Calculated properties

## rhombohedral Ga3AlAs4 in R3m, +2% uniaxial strain along [1-100]
GGA-PBEsol results
volume: 23.0 Å³/atom

## rhombohedral BaSrAsI in R3m
PET-OMAD-S (machine-learned potential) results
lowest zone-center optical phonon frequency (negative if imaginary): 54.12 cm-1

## LaTiNO2 in Pmma
r²SCAN results
remark: doubtful: it includes the strain energy of another functional's geometry
ΔEf: -3.00 eV atom⁻¹

## trigonal WMoS3Se in P3m1, +3% uniaxial strain along [1-100]
rev-vdW-DF2 results
remark: doubtful
CBM effective mass: 0.64 m₀

## trigonal CdMnSe2 in P-3m1
GGA-PBE results
remark: not the ground state
magnetic moment: 1.25 μB/atom

## rhombohedral Hf2Zr2VN5 in R-3m
PET-OMat-S (machine-learned potential) results
Voigt–Reuss–Hill shear modulus: 135.6 GPa
aggregate Young's modulus Y (VRH): 342.0 GPa
C11: 402.5 GPa
C12: 146.4 GPa
C13: 164.0 GPa
C33: 391.6 GPa

## hexagonal HfNbN2 in P-6m2
GGA-PBE results
ΔEf: -1.30 eV atom⁻¹

## monoclinic Ge3Si3N8 in Pm, -2% biaxial strain in the (001) plane
GGA-PBEsol results
volume: 11.3 Å³/atom

## 2H-silicon carbide
HSE06@PBE results
theoretical direct gap Eg,dir: 5.041 eV
expt.: SiC (cubic, F-43m): smallest direct gap = 6.0 eV (300 K)

## cubic Al4SbP3 in P-43m
PBE+D3(BJ) results
polycrystalline Poisson's ratio ν (Hill average): 0.270
HV (empirical estimate): 6.280 GPa
longitudinal sound velocity vl (polycrystalline): 6.609 km/s
transverse elastic wave velocity in the polycrystal: 3.712 km/s
Debye temperature from elastic constants: 437.7 K

## YLuSi2O7 in C2
GGA-PBEsol results
CBM effective mass: 0.49 m₀

## Pt in Fm-3m
GGA-PBE results
bulk modulus B0: 245 GPa
expt.: bulk modulus = 278.3 GPa (300 K)

## tetragonal Ga2AsBi in P-4m2
LDA (VWN) results
theoretical Eg: 0.00 eV

## tetragonal LuScO2Br2 in P4mm, -3.6% biaxial strain in the (001) plane, other dimensions held
PBE+D3(BJ) results
remark: without LO-TO splitting
maximum zone-center phonon frequency (no LO-TO splitting): 642 cm-1

## cubic sodium oxide in Pn-3m, on the lattice of Ag2O
PET-OMat-S (machine-learned potential) results
bulk modulus B0: 56 GPa
expt.: unstrained Na2O (Fm-3m): bulk modulus = 55.6 GPa (synchrotron powder X-ray diffraction in a diamond anvil cell)

## NbAl5 in P6322, -1.6% uniaxial strain along [0001]
AM05 results
remark: doubtful: the average over energy may be far from the value at the Fermi level itself, and can even change the other way
density of electronic states g(E) within roughly 0.4 eV on either side of the Fermi level: 0.488 states/eV per atom

## Mg2TiGeO6 in R3, +1% biaxial strain in the (0001) plane
MACE-MPA-0 (machine-learned potential) results
volume: 10.5 Å³/atom

## cubic MnHg in Pm-3m, on the lattice of MnPd
GGA-PBEsol results
remark: without LO-TO splitting
maximum zone-center phonon frequency (no LO-TO splitting): 225 cm-1

## rhombohedral GeSi7C8 in R3m, -3% uniaxial strain along [0001], other dimensions held
GGA-PBE results
theoretical Eg: 1.68 eV

## hexagonal In2SeS in P-6m2, -1.5% biaxial strain in the (0001) plane
PBE+D3(BJ) results
theoretical direct gap Eg,dir: 0.774 eV

## NaCoO2 in Pmmn, +2% uniaxial strain along [001]
GGA-PBEsol results
magnetic moment: 0.50 μB/atom

## tetragonal HfTiN2 in P4/mmm, on the lattice of HfZrN2
MACE-MPA-0 (machine-learned potential) results
Voigt–Reuss–Hill shear modulus: 104.5 GPa
aggregate Young's modulus Y (VRH): 263.2 GPa
C11: 328.0 GPa
C12: 103.9 GPa
C13: 116.5 GPa
C33: 313.2 GPa

## Fe2Ni in Cmme
GGA-PBEsol results
a-axis length: 2.860 Å
unit-cell parameter b: 3.888 Å
c lattice constant: 11.70 Å
crystallographic density Dx: 8.700 g/cm³
mean NN distance: 2.400 Å

## rhombohedral In5PAs2Sb2 in R3m, +3% biaxial strain in the (0001) plane, other dimensions held
PET-OMat-S (machine-learned potential) results
energy difference ΔE with respect to the unstrained lattice: 17.22 meV atom⁻¹
average of the two in-plane principal stresses (tension taken as positive): 2.705 GPa